Calculated properties

Within Tersoff (force field), ordered Ge0.25Si0.75 (space group R3m) (+4.5% biaxial strain in the (0001) plane) is found to have a volume of 22.1 A^3/atom.
Within PET-OMat-S (machine-learned potential), Ca3Fe2O6 (space group I4/mmm) is found to have a volume of 13.0 A^3/atom.
ZrNbSi2O8 (space group I-4m2) was studied in SevenNet-l3i5 (machine-learned potential), where its lowest ω_opt(Γ) (< 0 if imaginary) equals 126.7 1/cm.
PtHfSi (space group F-43m) (-1% biaxial strain in the (110) plane) was studied in DFT (PBE), where its calculated density equals 11.91 g/cm^3, its average nearest-neighbor distance ⟨d_NN⟩ equals 2.617 Å, its minimum first-shell coordination distance d_min of Hf equals 2.625 Å, its distance from Hf to its farthest first-shell neighbor equals 2.636 Å and its strain component in the direction normal to (110) equals 0.886 %.
Within MACE-MPA-0 (machine-learned potential), TaNbN2 (space group Imm2) is found to have a lowest ω_opt(Γ) (< 0 if imaginary) of 178.5 1/cm.
Within SevenNet-l3i5 (machine-learned potential), NaInRe2O8 (space group I-4) is found to have a volume of 16.8 A^3/atom.
tetragonal molybdenum monoboride was studied in DFT (PBE), where its volume equals 10.4 A^3/atom. In experiments on MoB (I41/amd), the volume is 10.23 Å³/atom (diffraction).
Within MACE-MPA-0 (machine-learned potential), Ta8C5 (space group R-3m) (+3% uniaxial strain along [0001]) is found to have a volume of 13.2 A^3/atom.
Within DFT (PBE), Cr2CuAgSe4 (space group Cm) is found to have a net magnetization of 0.75 Bohr magnetons per atom.
Within MEAM (force field), L12 FePd3 (space group Pm-3m) (+1.6% biaxial strain in the (110) plane) is found to have a strain-induced change in total energy of 5.323 meV per atom and a mean in-plane stress (negative in compression) of 3.717 GPa.
Within HSE06@PBE, Li4SiGeO6 (space group Cm) (+2.4% uniaxial strain along [001], other dimensions held) is found to have a calculated lowest direct bandgap of 6.274 eV.
Within DFT (r2SCAN), A15 IrCr3 (+1.6% uniaxial strain along [110], other dimensions held) is found to have a D(E) averaged from about 0.2 eV below to about 0.2 eV above E_F of 1.466 states/eV per atom and a stress along the uniaxial loading direction (positive for tension) of 6.644 GPa.
ordered Nb0.5Ta0.5 (space group P4/mmm) was studied in TPSS, where its D(E) averaged from about 0.2 eV below to about 0.2 eV above E_F equals 1.171 states/eV per atom and its Fermi velocity averaged over the Fermi surface equals 5.508 10⁵ m/s.
Within DFT (PBE), ordered Ge0.5Si2.5N4 (space group Pm) is found to have a B_0 of 223 GPa.
Within DFT (PBE), LaSb2FeO6 (space group R3) is found to have a net magnetization of 0.50 Bohr magnetons per atom.
Within DFT (PBEsol), GaAlInScO6 (space group R3) (-2.25% biaxial strain in the (0001) plane) (remark: doubtful) is found to have an orientationally averaged effective hole mass (harmonic average) of 2.008 m₀ and a mean in-plane stress (negative in compression) of -9.664 GPa.